DFT results

Experimentally, TiSi2 (Fddd) has a volume of 14.14 Å³/atom (diffraction). We ran PBEsol on C40 TiSi2 [P6222] and found that its cell volume per atom is 14 Å³/atom.

When AlCu5Ni6 [Immm] (uniaxial strain ∥ [010]: -1%) is calculated with PET-OMat-S (machine-learned potential), the cell volume per atom is 11 Å³/atom.

We ran rev-vdW-DF2 on GaAs5Se6Te3 [P3m1] (+1.5% (0001) biaxial strain) and found that its cell volume per atom is 25 Å³/atom.

Measurements on Al (Fm-3m) at ambient pressure find a volume of 16.41 Å³/atom (diffraction). When bcc Al (under 10 GPa pressure) is calculated with SCAN, the cell volume per atom is 15 Å³/atom.

We ran rev-vdW-DF2 on Al2CF2 [R-3m] and found that its cell volume per atom is 11 Å³/atom.

In the lab, Sn2Cr (Fddd) shows a volume of 19.60 Å³/atom (diffraction). We ran r²SCAN on Sn2Cr [P6222] (remark: doubtful) and found that its cell volume per atom is 23 Å³/atom.

When RuIrNi3Al5 [P4mm] (+2% biaxial strain in the (001) plane) is calculated with r²SCAN, the cell volume per atom is 13 Å³/atom.

We ran r²SCAN on Cs2NaP [P63/mmc] and found that its cell volume per atom is 39 Å³/atom.

When AgCuY2Se4 [Pm] (-1.2% (001) biaxial strain) is calculated with MACE-MPA-0 (machine-learned potential), the cell volume per atom is 25 Å³/atom.

In the lab, unstrained Ga4Pb4GeS12 (P-421c) shows a volume of 23.43 Å³/atom (293 K, diffraction). When Ga4Pb4GeS12 [P-421c] (+2.4% (001) biaxial strain) is calculated with r²SCAN, the cell volume per atom is 25 Å³/atom.

We ran PBEsol on PtLa4O8 [Cmmm] (under 6 GPa pressure) and found that its cell volume per atom is 14 Å³/atom.

We ran PBEsol on InGaSSe [Pmn21] (-1% biaxial strain in the (001) plane) (remark: doubtful: it relaxed to a cell whose proportions differ from the given one's by over 8%) and found that its cell volume per atom is 22 Å³/atom.

When ZrTaV4 [Pmma] is calculated with PET-OMAD-S (machine-learned potential), the cell volume per atom is 15 Å³/atom.

We ran HSE06 on NbLiS3 [R-3] and found that its cell volume per atom is 20 Å³/atom.

We ran PBEsol on Mg3V2O8 [Cmce] and found that its cell volume per atom is 11 Å³/atom.

We ran TM on PdTlF3 [Pm-3m] and found that its cell volume per atom is 15 Å³/atom.